The (100) surface of collapsed tetragonal CaFe2As2 (I4/mmm) (5.9 Å film) was studied in DFT (PBEsol) (remark: doubtful), where its vacuum work function equals 4.1 eV. In experiments on CaFe2As2 (122-type iron arsenide, I4/mmm), the work function is 2.7 eV ((001) face, photoemission spectroscopy).

A (11$\bar{2}$0)-oriented surface of Cr$_2$SbTe (#187) (slab thickness = 4.0 Å) was studied in HSEsol (remark: doubtful: this k-mesh is coarse for a metal), where its vacuum work function equals 4.9 eV.

Within DFT (PBE), a (11$\bar{2}$0)-oriented surface of Ta$_2$CS (#166) (slab thickness = 14.6 Å) is found to have a vacuum work function of 4.0 eV.

A (11$\bar{2}$0)-oriented surface of ZrTiNbN$_3$ (#156) (slab thickness = 7.7 Å) was studied in DFT (PBEsol), where its vacuum work function equals 3.2 eV.

Within DFT-LDA, a (001)-oriented surface of MnFe$_2$Ni$_3$ (#10) (slab thickness = 6.1 Å) is found to have a vacuum work function of 5.0 eV.

A (001)-oriented surface of orthorhombic rhodium monogermanide (slab thickness = 12.9 Å) was studied in DFT (PBE), where its vacuum work function equals 4.6 eV.

The (010) surface of Sn2Si3CGe4 (Cm) (7.8 Å film) was studied in DFT (PBEsol), where its vacuum work function equals 4.6 eV.

Within r2SCAN meta-GGA, a (100)-oriented surface of LaPd$_2$Ge$_2$ (#139) (slab thickness = 4.4 Å) is found to have a vacuum work function of 4.1 eV.

A neutral Ta vacancy in a sheet of TaSe2 (36-atom cell) was studied in DFT (PBE), where its vacuum work function equals 4.9 eV.

A (110)-oriented surface of LaIrP (#109) (slab thickness = 5.8 Å) was studied in optB88-vdW, where its vacuum work function equals 3.5 eV.

A (100)-oriented surface of Nb$_2$VN$_3$ (#31) (slab thickness = 7.3 Å) was studied in DFT (PBE), where its vacuum work function equals 4.0 eV.

Within optB86b-vdW, a (001)-oriented surface of delta′-dititanium nitride (slab thickness = 11.0 Å) is found to have a vacuum work function of 3.7 eV.

The (001) surface of Ca2CuO3 (Immm) (18.1 Å film) was studied in DFT (PBEsol), where its vacuum work function equals 2.7 eV.

A (001)-oriented surface of CuAl$_4$ (#12) (slab thickness = 5.9 Å) was studied in PBE+D3, where its vacuum work function equals 4.6 eV.

Within r2SCAN+D3(BJ), a 2D slab of MoReS$_3$Se (#6) (number of layers: 2) (remark: doubtful) is found to have a vacuum work function of 4.3 eV.

A (110)-oriented surface of Ti$_2$TaAl$_3$ (#47) (slab thickness = 9.2 Å) was studied in DFT (PBEsol), where its vacuum work function equals 4.5 eV.

Within DFT (PBE), a (0001)-oriented surface of δ-Ni$_2$Al$_3$ (#164) (slab thickness = 14.8 Å) is found to have a vacuum work function of 4.3 eV.

Si substituting for Sb (site 1 of 2) in a sheet of GeSb2Te4 (1 in 8) was studied in DFT (PBEsol) (remark: doubtful), where its vacuum work function equals 5.0 eV.

A (10$\bar{1}$0)-oriented surface of NiAs-type nickel bismuthide (slab thickness = 3.6 Å) was studied in r2SCAN meta-GGA, where its vacuum work function equals 4.6 eV.

A (100)-oriented surface of Hf$_4$CN (#65) (slab thickness = 15.0 Å) was studied in DFT (PBEsol), where its vacuum work function equals 3.6 eV.

Within PBE+D3(BJ), a sheet of CuScAsCl (R3m) (3 layers) (remark: doubtful) is found to have a vacuum work function of 3.7 eV.

A neutral S vacancy in a sheet of ZrS2 (under -0.75% of biaxial strain in its plane, 36-atom cell) was studied in DFT (PBEsol), where its vacuum work function equals 5.2 eV.

Within DFT (PBEsol), a (001) film of Ir (about 10 Å thick, with Pt for the outermost Ir) is found to have a vacuum work function of 5.7 eV.

Within DFT (PBEsol), a (010)-oriented surface of FeCoB$_2$ (#26) (slab thickness = 3.9 Å) is found to have a vacuum work function of 4.8 eV.

A (001)-oriented surface of molybdenum tetraphosphide (MoP$_4$) (#15) (slab thickness = 8.1 Å) was studied in DFT (PBE), where its vacuum work function equals 4.8 eV.

A (110)-oriented surface of MnCoPd$_2$ (#47) (slab thickness = 6.7 Å) was studied in r2SCAN meta-GGA, where its vacuum work function equals 4.6 eV.

A 2D slab of SnCuO$_2$ (#99) (1-layer slab) was studied in revPBE+D3(BJ) (remark: doubtful), where its vacuum work function equals 5.0 eV.

A (100)-oriented surface of CoNi$_2$ (#12) (slab thickness = 6.0 Å) was studied in DFT (PBEsol), where its vacuum work function equals 5.2 eV.

Within r2SCAN meta-GGA, a (110)-oriented surface of B2 iron monoaluminide (slab thickness = 6.2 Å) (remark: doubtful) is found to have a vacuum work function of 4.6 eV.

Within DFT (PBEsol), a (11$\bar{2}$0)-oriented surface of Au$_2$InSnBi$_2$ (#160) (slab thickness = 9.4 Å) is found to have a vacuum work function of 4.3 eV.

A (001)-oriented surface of Zr$_2$TiC$_3$ (#71) (slab thickness = 19.5 Å) was studied in DFT (PBEsol), where its vacuum work function equals 3.2 eV.

A (111)-oriented surface of face-centered cubic cobalt metal (slab thickness = 18.3 Å) was studied in RPBE, where its vacuum work function equals 4.8 eV. Measurements on Co (fcc, Fm-3m) find a work function of 5 eV.